Calculated properties

DFT (PBEsol) run on FeHgO (C2/m, monoclinic), spins alternating (010) planes finished: total magnetic moment per atom = 0.0 μB/atom
rev-vdW-DF2 run on zinc metagermanate (P21/m, monoclinic) finished: atomic volume = 12 Å³ per atom
DFT (PBEsol) run on B-tantalum pentoxide, +0.75% uniaxial strain along [100] finished: E_strained − E_unstrained = 0.437 meV/atom, σ (uniaxial, tension positive) = 1.884 GPa
MS2 run on Al4CN2Se (I-42m, tetragonal) (remark: doubtful) finished: hole effective mass (harmonic mean over directions) = 0.735 m_e
DFT (r2SCAN) run on Cd3SbBr3 (Pm, monoclinic) finished: hole effective mass (harmonic mean over directions) = 0.248 m_e
hybrid DFT (HSE06) run on lead(IV) sulfide (P4/nmm, tetragonal) finished: theoretical electronic band gap = 0.0 eV
DFT (PBEsol) run on BaMoS4 (I41/a, tetragonal) finished: atomic volume = 27 Å³ per atom
MACE-MPA-0 (machine-learned potential) run on Cs2GaInI6 (P4/mmm) finished: modulus of rigidity (Hill average) = 7.53 GPa, Young's modulus (Voigt–Reuss–Hill average) = 19.25 GPa, C11 = 25.96 GPa, C12 = 9.59 GPa, C13 = 8.84 GPa, C33 = 23.89 GPa
r2SCAN+D3(BJ) run on TiTaS2Se2 (C2/m, monoclinic) finished: density ρ = 6.036 g/cm3, nearest-neighbor distance averaged over all atoms = 2.480 Å, lattice parameter a = 13.39 Å, b-axis lattice constant = 3.443 Å, lattice parameter c = 5.971 Å, ∠(a, c) of the conventional cell = 115.7 degrees
DFT (r2SCAN) run on KCaTa2O6 (Fm-3m, cubic), on the lattice of KBaTa2O6 finished: bulk modulus = 176 GPa
BEEF-vdW run on ordered Ga1.75Al0.25PBi (R3m, rhombohedral) finished: density of states N(E) averaged over approximately EF ± 0.4 eV = 0.141 states/eV per atom
DFT (r2SCAN) run on MgPb3SnTe5 (R3m, rhombohedral), R3m order with 7% unlike pairs finished: ΔHf = -0.5 eV atom⁻¹
AM05 run on Mo4GaGeC2 (P-6m2, hexagonal), -4.5% uniaxial strain along [0001] finished: density of states N(E) averaged over approximately EF ± 0.2 eV = 0.520 states/eV per atom
PET-OMat-S (machine-learned potential) run on ordered Ag2In0.5Ga2.5 (Cm, monoclinic) finished: modulus of rigidity (Hill average) = 9.14 GPa, Young's modulus (Voigt–Reuss–Hill average) = 26.04 GPa, νH = 0.424, longitudinal acoustic velocity (polycrystalline average) = 3.067 km s⁻¹, S-wave velocity of the polycrystalline material = 1.114 km s⁻¹, Debye temperature ΘD from the average sound velocity = 138.4 K
DD-r2SCANH run on strontium metaniobate (P-31m, trigonal), -2.4% biaxial strain in the (0001) plane, other dimensions held finished: theoretical lowest direct band-gap energy E_dir = 6.378 eV [expt.: unstrained SrNb2O6 (P21/c): band gap = 4.18 eV (powder, UV-vis diffuse reflectance absorption edge)]
r2SCAN+D3(BJ) run on C4H3N3 (Pc, monoclinic) (remark: doubtful) finished: conduction-band effective mass = 3.43 m_e
DFT (r2SCAN) run on FeNi9Zn2 (P4/mmm, tetragonal) finished: ΔHf = -0.1 eV atom⁻¹
PET-OMat-S (machine-learned potential) run on Mg4PdCu2 (R-3m, rhombohedral) finished: bulk modulus = 59 GPa
rVV10 run on rock-salt TaC (Fm-3m), -1.2% biaxial strain in the (111) plane finished: density of states N(E) averaged over approximately EF ± 0.2 eV = 0.315 states/eV per atom, average band velocity magnitude at EF = 9.527 10⁵ m/s, E_strained − E_unstrained = 6.532 meV/atom, mean in-plane normal stress in the tension-positive convention = -7.566 GPa
DFT (LDA) run on MgSc2SiO6 (R-3) finished: modulus of rigidity (Hill average) = 95.89 GPa, Young's modulus (Voigt–Reuss–Hill average) = 240.1 GPa, C11 = 359.0 GPa, C12 = 142.9 GPa, C13 = 57.98 GPa
WC run on TiSSe (I212121, orthorhombic), +1% uniaxial strain along [010] finished: conduction-band effective mass = 1.35 m_e
DFT (PBEsol) run on Ta2CrGe3C6 (P3m1, trigonal) (remark: without LO-TO splitting) finished: highest-frequency Γ mode without LO–TO splitting = 688 1/cm
r2SCAN+D3(BJ) run on C18H10S4 (P-1, triclinic) finished: atomic volume = 12 Å³ per atom
DFT (r2SCAN) run on MnZnGa4O8 (F-43m, cubic), -1% biaxial strain in the (111) plane (remark: doubtful) finished: hole effective mass (harmonic mean over directions) = 3.518 m_e